Calculated properties

* YOCl (space group P4/nmm): SCAN volume 17 Å3/atom; vs experiment: volume = 16.75 Å³/atom (diffraction)
* ordered W$_{0.6}$Mo$_{0.4}$ (space group Fmmm, orthorhombic), (100)-plane biaxial strain: -3.6%: GGA-PBEsol maximum first-shell bond length around molybdenum 2.689 angstrom, relative change in the (100) interplanar spacing 3.088 %